DFT results

| compound | symmetry | system | theory | remark | result | experimental value |
|---|---|---|---|---|---|---|
| NbCl3Br | No. 12 | - | r²SCAN+D3(BJ) | - | unit-cell edge length a 12.09 angstrom; unit-cell parameter b 6.920 angstrom; unit-cell parameter c 8.222 angstrom | - |
| MoW3 | No. 12 | Nb at the Mo position, 1/8 substitution | r2SCAN | - | unit-cell edge length a 10.50 angstrom; unit-cell parameter b 8.961 angstrom; unit-cell parameter c 2.747 angstrom; mean dopant-site bond length (CN = 8) 2.760 angstrom; relative change in mean atomic volume 0.388 % | - |
| Sc4AsTe4 | C2/m | - | r2SCAN | - | unit-cell edge length a 13.59 angstrom; unit-cell parameter b 4.058 angstrom; unit-cell parameter c 10.04 angstrom; ρ_calc 5.314 g/cm³; average nearest-neighbor distance 2.820 angstrom; lattice angle β of the conventional cell 120.2 ° | - |
| Ir2FeCr | No. 25 | - | r2SCAN | - | unit-cell edge length a 2.654 angstrom; unit-cell parameter b 4.131 angstrom; unit-cell parameter c 4.548 angstrom | - |
| TaCa2Na3O6 | No. 70 | - | r2SCAN | - | unit-cell edge length a 6.573 angstrom; unit-cell parameter b 9.459 angstrom; unit-cell parameter c 19.60 angstrom | a = 6.595, b = 9.493, c = 19.64 Å (298 K, diffraction, on the paper's own axes) |
| pyrite-type PdN2 | - | As at the Pd position, 25% As doping | r2SCAN | - | unit-cell edge length a 4.893 angstrom; mean dopant-site bond length (CN = 6) 2.133 angstrom | - |
| In4Rh2Sc3 | No. 174 | - | r2SCAN | - | unit-cell edge length a 7.779 angstrom; unit-cell parameter c 3.436 angstrom | - |
| Al4ZnIr5 | No. 123 | Ga at the Al position (8-fold site), 1/16 substitution | r2SCAN | - | unit-cell edge length a 2.993 angstrom; unit-cell parameter c 15.00 angstrom; mean dopant-site bond length (CN = 8) 2.594 angstrom; relative change in mean atomic volume 0.157 % | - |
| MoTiHfSi6 | No. 3 | W at the Hf position, 1/4 substitution | r2SCAN | - | unit-cell edge length a 4.727 angstrom; unit-cell parameter b 6.539 angstrom; unit-cell parameter c 4.738 angstrom; mean dopant-site bond length (CN = 10) 2.656 angstrom; relative change in mean atomic volume -1.668 % | - |
| Nb3Ta3AsP5 | No. 1 | - | r2SCAN | - | unit-cell edge length a 3.345 angstrom; unit-cell parameter b 3.356 angstrom; unit-cell parameter c 17.40 angstrom | - |
| SrSnS3 | R-3 | V substituting for Sn, 1 in 6 | HSE06 | - | unit-cell edge length a 6.742 angstrom; unit-cell parameter c 19.29 angstrom; mean dopant-site bond length (CN = 6) 2.414 angstrom; relative change in mean atomic volume -2.063 % | - |
| Sr2Pt4Al3Si | C222 | - | PBEsol | - | unit-cell edge length a 6.167 angstrom; unit-cell parameter b 6.179 angstrom; unit-cell parameter c 9.982 angstrom | - |
| HgCd3S2Te2 | No. 38 | Ag at the Cd position (site 1 of 2), 1/12 substitution | r2SCAN | - | unit-cell edge length a 4.391 angstrom; unit-cell parameter b 8.676 angstrom; unit-cell parameter c 12.57 angstrom; mean dopant-site bond length (CN = 4) 2.657 angstrom; relative change in mean atomic volume -0.778 % | - |
| FeTl3Cl5 | No. 69 | Mn at the Tl position (9-fold site), 1/12 substitution | PBEsol | - | unit-cell edge length a 11.72 angstrom; unit-cell parameter b 11.35 angstrom; unit-cell parameter c 14.52 angstrom; mean dopant-site bond length (CN = 9) 3.292 angstrom; relative change in mean atomic volume -0.377 % | - |
| Cu3SbSe4 | No. 215 | - | r2SCAN | - | unit-cell edge length a 5.658 angstrom | - |
| Al2Ga4P3As3 | No. 115 | Sn at the Ga position (site 1 of 2), 1/16 substitution | r2SCAN | - | unit-cell edge length a 3.956 angstrom; unit-cell parameter c 16.72 angstrom; mean dopant-site bond length (CN = 4) 2.592 angstrom; relative change in mean atomic volume 1.195 % | - |
| Ga2ZnSc3 | No. 123 | - | r2SCAN | - | unit-cell edge length a 3.314 angstrom; unit-cell parameter c 10.13 angstrom | - |
| Nb7TaN4 | No. 156 | C at the N position (site 2 of 4), 1/16 substitution | r2SCAN | - | unit-cell edge length a 3.124 angstrom; unit-cell parameter c 19.42 angstrom; mean dopant-site bond length (CN = 6) 2.174 angstrom; relative change in mean atomic volume 0.187 % | - |
| SrPtH4 | Immm | - | r2SCAN | - | unit-cell edge length a 4.240 angstrom; unit-cell parameter b 4.933 angstrom; unit-cell parameter c 7.074 angstrom | - |
| Zn3Ni4Mn2 | No. 12 | - | PBEsol | - | unit-cell edge length a 7.713 angstrom; unit-cell parameter b 3.680 angstrom; unit-cell parameter c 7.570 angstrom; ρ_calc 8.600 g/cm³; average nearest-neighbor distance 2.480 angstrom; lattice angle β of the conventional cell 103.6 ° | - |
| Ti5Cr | Cmmm | - | r2SCAN | - | unit-cell edge length a 4.523 angstrom; unit-cell parameter b 13.93 angstrom; unit-cell parameter c 3.081 angstrom; ρ_calc 4.984 g/cm³; average nearest-neighbor distance 2.617 angstrom; minimum interatomic distance 2.453 angstrom | - |
| hexagonal InYO3 | No. 185 | Hf at the Y position (site 2 of 2), 1/6 substitution | r2SCAN | - | unit-cell edge length a 6.237 angstrom; unit-cell parameter c 12.35 angstrom; mean dopant-site bond length (CN = 7) 2.196 angstrom; relative change in mean atomic volume -0.974 % | - |
| FeB2O4 | No. 15 | Cu at the Fe position, 1/4 substitution | r2SCAN | not the ground state | unit-cell edge length a 9.497 angstrom; unit-cell parameter b 5.578 angstrom; unit-cell parameter c 4.412 angstrom; mean dopant-site bond length (CN = 6) 2.163 angstrom; relative change in mean atomic volume 0.139 % | - |
| BiAu4Ba | No. 216 | Sr at the Ba position, 12.5% Sr doping | r2SCAN | - | unit-cell edge length a 8.198 angstrom; mean dopant-site bond length (CN = 16) 3.370 angstrom; relative change in mean atomic volume -0.607 % | - |
| In2GaAl3As6 | P1 | Si substituting for Al (site 2 of 3), 1 in 12 | r2SCAN | - | unit-cell edge length a 4.110 angstrom; unit-cell parameter b 8.253 angstrom; unit-cell parameter c 9.178 angstrom; mean dopant-site bond length (CN = 4) 2.412 angstrom; relative change in mean atomic volume 0.199 % | - |
| Pb4SSe3 | P4/mmm | - | r2SCAN | - | unit-cell edge length a 4.336 angstrom; unit-cell parameter c 12.26 angstrom | - |
| cubic antiperovskite Cu3PdN | - | As at the N position, 1/7 substitution | r2SCAN | - | unit-cell edge length a 3.910 angstrom; mean dopant-site bond length (CN = 6) 2.228 angstrom; relative change in mean atomic volume 5.306 % | - |
| gamma-GaSe | R3m | Sc substituting for Ga (site 2 of 2), 1 in 14 | r²SCAN+D3(BJ) | - | unit-cell edge length a 3.791 angstrom; unit-cell parameter c 23.96 angstrom; mean dopant-site bond length (CN = 4) 2.606 angstrom; relative change in mean atomic volume 1.290 % | - |
| CuRa2PoO6 | No. 225 | Sb at the Po position, 1/4 substitution | r2SCAN | - | unit-cell edge length a 8.338 angstrom; mean dopant-site bond length (CN = 6) 2.025 angstrom; relative change in mean atomic volume -1.404 % | - |
| FeZr3 | No. 123 | - | PBEsol | - | unit-cell edge length a 3.188 angstrom; unit-cell parameter c 7.336 angstrom; ρ_calc 7.337 g/cm³; average nearest-neighbor distance 2.821 angstrom; minimum interatomic distance 2.726 angstrom | - |
| Mg12PdIn3 | P4/mmm | - | r2SCAN | - | unit-cell edge length a 4.397 angstrom; unit-cell parameter c 17.43 angstrom | - |
| Al5NiRh6 | No. 65 | Sn at the Al position (site 1 of 3), 1/15 substitution | PBEsol | - | unit-cell edge length a 4.214 angstrom; unit-cell parameter b 12.64 angstrom; unit-cell parameter c 5.923 angstrom; mean dopant-site bond length (CN = 8) 2.631 angstrom; relative change in mean atomic volume 1.465 % | - |